Calculated properties

With PBEsol, we obtain for B20 RuSi (under uniaxial strain of -1.5% in the [001] direction) (remark: doubtful: the gap is so narrow that the bands may be crossed or inverted) a computed bandgap of 0.14 eV. When unstrained RuSi (P213) is measured, the band gap is 0.26 eV (electrical transport).
With r2SCAN, we obtain for IrY₂Si (Amm2, orthorhombic) a computed bandgap of 0.00 eV.